With Boltzmann equation in the hybrid HSE06, we obtain for cubic Ga3AlP4 (space group P-43m) a ratio of coherences' conductivity κC to total lattice thermal conductivity at room temperature (Boltzmann equation, HSE06) of 0.34 %, a κph anisotropy ratio (max/min, 300 K, HSE06-BTE) of 1.00, a κL along the lowest-κ direction at room temperature (HSE06, BTE) of 62.15 W/mK, a mean frequency-normalised phonon linewidth at room temperature from HSE06 Boltzmann transport of 0.56 % and a directionally averaged HSE06 κL at room temperature of 62.1 W/mK. With Boltzmann equation in the hybrid HSE06, we obtain for Al5C3N (space group P63/mmc) a ratio of coherences' conductivity κC to total lattice thermal conductivity at room temperature (Boltzmann equation, HSE06) of 3.84 %, a κph anisotropy ratio (max/min, 300 K, HSE06-BTE) of 1.10, a κL along the lowest-κ direction at room temperature (HSE06, BTE) of 16.36 W/mK, a mean frequency-normalised phonon linewidth at room temperature from HSE06 Boltzmann transport of 2.08 %, a HSE06-BTE ⟨κl⟩ at room temperature of 17.41 W/mK and a HSE06 mean lattice thermal conductivity κ_lat at room temperature including boundary scattering in 20 nm grains of 7.5 W/mK. Calculations on monoclinic TlBaMg3V3O12 (space group C2/c) with Boltzmann equation in the hybrid HSE06 yield a ratio of coherences' conductivity κC to total lattice thermal conductivity at room temperature (Boltzmann equation, HSE06) of 59.54 %, a κph anisotropy ratio (max/min, 300 K, HSE06-BTE) of 1.47, a κL along the lowest-κ direction at room temperature (HSE06, BTE) of 0.89 W/mK, a mean relative phonon linewidth at room temperature (HSE06) of 7.3 % and a HSE06-BTE ⟨κl⟩ at room temperature of 1.06 W/mK. With Boltzmann equation in the hybrid HSE06, we obtain for Li2AgTaTe4 (space group P-42m) a ratio of coherences' conductivity κC to total lattice thermal conductivity at room temperature (Boltzmann equation, HSE06) of 4.75 %, a κph anisotropy ratio (max/min, 300 K, HSE06-BTE) of 4.54, a κL along the lowest-κ direction at room temperature (HSE06, BTE) of 0.77 W/mK, a mean relative phonon linewidth at room temperature (HSE06) of 4.1 % and a HSE06-BTE ⟨κl⟩ at room temperature of 1.67 W/mK. Calculations on tetragonal SrCuSF (space group P4/nmm) with Boltzmann equation in the hybrid HSE06 yield a ratio of coherences' conductivity κC to total lattice thermal conductivity at room temperature (Boltzmann equation, HSE06) of 11.72 %, a κph anisotropy ratio (max/min, 300 K, HSE06-BTE) of 1.79, a κL along the lowest-κ direction at room temperature (HSE06, BTE) of 1.38 W/mK, a mean frequency-normalised phonon linewidth at room temperature from HSE06 Boltzmann transport of 7.90 % and a directionally averaged HSE06 κL at room temperature of 2.1 W/mK. Calculations on AgZn2AlSe4 (space group I-42m) with Boltzmann equation in the hybrid HSE06 yield a ratio of coherences' conductivity κC to total lattice thermal conductivity at room temperature (Boltzmann equation, HSE06) of 2.83 %, a κph anisotropy ratio (max/min, 300 K, HSE06-BTE) of 1.10, a κL along the lowest-κ direction at room temperature (HSE06, BTE) of 3.36 W/mK, a mean frequency-normalised phonon linewidth at room temperature from HSE06 Boltzmann transport of 1.82 %, a HSE06-BTE ⟨κl⟩ at room temperature of 3.59 W/mK and a HSE06 mean lattice thermal conductivity κ_lat at room temperature including boundary scattering in 20 nm grains of 1.18 W/mK. With Boltzmann equation in the hybrid HSE06, we obtain for NaAuO2 (space group P21/c) a ratio of coherences' conductivity κC to total lattice thermal conductivity at room temperature (Boltzmann equation, HSE06) of 11.81 %, a maximum-to-minimum directional phonon thermal conductivity ratio at room temperature from HSE06 of 2, a HSE06 lattice thermal conductivity along the least conductive direction at room temperature of 1.74 W/mK, a mean relative phonon linewidth at room temperature (HSE06) of 4.7 % and a HSE06-BTE ⟨κl⟩ at room temperature of 2.45 W/mK. Calculations on monoclinic LiAlGe2Si5As2 (space group C2/m) with Boltzmann equation in the hybrid HSE06 yield a ratio of coherences' conductivity κC to total lattice thermal conductivity at room temperature (Boltzmann equation, HSE06) of 1.79 %, a maximum-to-minimum directional phonon thermal conductivity ratio at room temperature from HSE06 of 5.9, a HSE06 lattice thermal conductivity along the least conductive direction at room temperature of 3.29 W/mK, a mean relative phonon linewidth at room temperature (HSE06) of 1.0 % and a HSE06-BTE ⟨κl⟩ at room temperature of 13.79 W/mK. Calculations on monoclinic Y2O2(O2) (space group C2/m) with Boltzmann equation in the hybrid HSE06 yield a ratio of coherences' conductivity κC to total lattice thermal conductivity at room temperature (Boltzmann equation, HSE06) of 1.16 %, a κph anisotropy ratio (max/min, 300 K, HSE06-BTE) of 1.18, a κL along the lowest-κ direction at room temperature (HSE06, BTE) of 15.11 W/mK, a mean frequency-normalised phonon linewidth at room temperature from HSE06 Boltzmann transport of 1.23 % and a directionally averaged HSE06 κL at room temperature of 16.9 W/mK. In experiments on Ga2O3 (C2/m), the thermal conductivity is 21 W/(m K) (β). With Boltzmann equation in the hybrid HSE06, we obtain for monoclinic Ga2O3 a ratio of coherences' conductivity κC to total lattice thermal conductivity at room temperature (Boltzmann equation, HSE06) of 2.00 %, a κph anisotropy ratio (max/min, 300 K, HSE06-BTE) of 1.65, a HSE06 lattice thermal conductivity along the least conductive direction at room temperature of 12.6 W/mK, a mean frequency-normalised phonon linewidth at room temperature from HSE06 Boltzmann transport of 1.40 % and a HSE06-BTE ⟨κl⟩ at room temperature of 16.35 W/mK. With Boltzmann equation in the hybrid HSE06, we obtain for orthorhombic Pt2TiO6 (space group Pbcn) a ratio of coherences' conductivity κC to total lattice thermal conductivity at room temperature (Boltzmann equation, HSE06) of 1.83 %, a κph anisotropy ratio (max/min, 300 K, HSE06-BTE) of 2.09, a κL along the lowest-κ direction at room temperature (HSE06, BTE) of 13.56 W/mK, a mean frequency-normalised phonon linewidth at room temperature from HSE06 Boltzmann transport of 1.04 % and a directionally averaged HSE06 κL at room temperature of 21.4 W/mK. With Boltzmann equation in the hybrid HSE06, we obtain for orthorhombic Ba2Ta2O7 (space group Cmcm) a ratio of coherences' conductivity κC to total lattice thermal conductivity at room temperature (Boltzmann equation, HSE06) of 15.27 %, a mean frequency-normalised phonon linewidth at room temperature from HSE06 Boltzmann transport of 3.22 %, a HSE06-BTE ⟨κl⟩ at room temperature of 3.36 W/mK and a HSE06 mean lattice thermal conductivity κ_lat at room temperature including boundary scattering in 20 nm grains of 2.2 W/mK. With Boltzmann equation in the hybrid HSE06, we obtain for orthorhombic ZnAlON (space group Pna2_1) a ratio of coherences' conductivity κC to total lattice thermal conductivity at room temperature (Boltzmann equation, HSE06) of 1.52 %, a κph anisotropy ratio (max/min, 300 K, HSE06-BTE) of 1.29, a κL along the lowest-κ direction at room temperature (HSE06, BTE) of 15.17 W/mK, a mean frequency-normalised phonon linewidth at room temperature from HSE06 Boltzmann transport of 1.32 %, a HSE06-BTE ⟨κl⟩ at room temperature of 16.67 W/mK and a HSE06 mean lattice thermal conductivity κ_lat at room temperature including boundary scattering in 20 nm grains of 3.3 W/mK. Calculations on tetragonal Zn2SnGeP4 (space group I-4) with Boltzmann equation in the hybrid HSE06 yield a ratio of coherences' conductivity κC to total lattice thermal conductivity at room temperature (Boltzmann equation, HSE06) of 0.00 %, a κph anisotropy ratio (max/min, 300 K, HSE06-BTE) of 1.00, a κL along the lowest-κ direction at room temperature (HSE06, BTE) of 32.75 W/mK, a mean frequency-normalised phonon linewidth at room temperature from HSE06 Boltzmann transport of 0.60 % and a directionally averaged HSE06 κL at room temperature of 32.8 W/mK. With Boltzmann equation in the hybrid HSE06, we obtain for orthorhombic AlV3O6F2 (space group Pmmn) a ratio of coherences' conductivity κC to total lattice thermal conductivity at room temperature (Boltzmann equation, HSE06) of 2.76 % and a mean relative phonon linewidth at room temperature (HSE06) of 1.0 %. Calculations on rhombohedral Li7NbO6 (space group R3) with Boltzmann equation in the hybrid HSE06 yield a ratio of coherences' conductivity κC to total lattice thermal conductivity at room temperature (Boltzmann equation, HSE06) of 24.31 %, a κph anisotropy ratio (max/min, 300 K, HSE06-BTE) of 1.38, a κL along the lowest-κ direction at room temperature (HSE06, BTE) of 3.05 W/mK, a mean relative phonon linewidth at room temperature (HSE06) of 5.3 % and a HSE06-BTE ⟨κl⟩ at room temperature of 3.44 W/mK. With Boltzmann equation in the hybrid HSE06, we obtain for hexagonal Ga3AlN4 (space group P6_3mc) a ratio of coherences' conductivity κC to total lattice thermal conductivity at room temperature (Boltzmann equation, HSE06) of 0.28 %, a κph anisotropy ratio (max/min, 300 K, HSE06-BTE) of 1.03, a κL along the lowest-κ direction at room temperature (HSE06, BTE) of 139.41 W/mK, a mean frequency-normalised phonon linewidth at room temperature from HSE06 Boltzmann transport of 0.34 % and a directionally averaged HSE06 κL at room temperature of 140.9 W/mK. With Boltzmann equation in the hybrid HSE06, we obtain for tetragonal HgBe4I10 (space group I-4) a ratio of coherences' conductivity κC to total lattice thermal conductivity at room temperature (Boltzmann equation, HSE06) of 24.00 %, a κph anisotropy ratio (max/min, 300 K, HSE06-BTE) of 1.48, a κL along the lowest-κ direction at room temperature (HSE06, BTE) of 0.16 W/mK, a mean frequency-normalised phonon linewidth at room temperature from HSE06 Boltzmann transport of 3.90 % and a directionally averaged HSE06 κL at room temperature of 0.19 W/mK. As measured, GaP (F-43m) has a thermal conductivity of 110 W/(m K) (300 K). Calculations on 6H-GaP (space group P6_3mc) with Boltzmann equation in the hybrid HSE06 yield a ratio of coherences' conductivity κC to total lattice thermal conductivity at room temperature (Boltzmann equation, HSE06) of 0.22 %, a κph anisotropy ratio (max/min, 300 K, HSE06-BTE) of 1.35, a κL along the lowest-κ direction at room temperature (HSE06, BTE) of 73.62 W/mK, a mean frequency-normalised phonon linewidth at room temperature from HSE06 Boltzmann transport of 0.53 % and a directionally averaged HSE06 κL at room temperature of 90.8 W/mK. With Boltzmann equation in the hybrid HSE06, we obtain for monoclinic K6NaCaSc(CN2)6 (space group P2/m) a ratio of coherences' conductivity κC to total lattice thermal conductivity at room temperature (Boltzmann equation, HSE06) of 40.20 %, a κph anisotropy ratio (max/min, 300 K, HSE06-BTE) of 1.50, a κL along the lowest-κ direction at room temperature (HSE06, BTE) of 0.97 W/mK, a mean frequency-normalised phonon linewidth at room temperature from HSE06 Boltzmann transport of 5.62 % and a directionally averaged HSE06 κL at room temperature of 1.19 W/mK. In experiments on LaAlO3 (R-3c), the thermal conductivity is 11.5 W/(m K) (295 K, dc heated bar). With Boltzmann equation in the hybrid HSE06, we obtain for rhombohedral LaAlO3 a ratio of coherences' conductivity κC to total lattice thermal conductivity at room temperature (Boltzmann equation, HSE06) of 8.00 %, a κph anisotropy ratio (max/min, 300 K, HSE06-BTE) of 1.33, a κL along the lowest-κ direction at room temperature (HSE06, BTE) of 8.07 W/mK, a mean frequency-normalised phonon linewidth at room temperature from HSE06 Boltzmann transport of 2.20 % and a directionally averaged HSE06 κL at room temperature of 9 W/mK. Calculations on orthorhombic BaMgPt2O6 (space group C222_1) with Boltzmann equation in the hybrid HSE06 yield a ratio of coherences' conductivity κC to total lattice thermal conductivity at room temperature (Boltzmann equation, HSE06) of 1.11 %, a maximum-to-minimum directional phonon thermal conductivity ratio at room temperature from HSE06 of 4.8, a HSE06 lattice thermal conductivity along the least conductive direction at room temperature of 3.87 W/mK, a mean relative phonon linewidth at room temperature (HSE06) of 0.9 % and a HSE06-BTE ⟨κl⟩ at room temperature of 13.01 W/mK.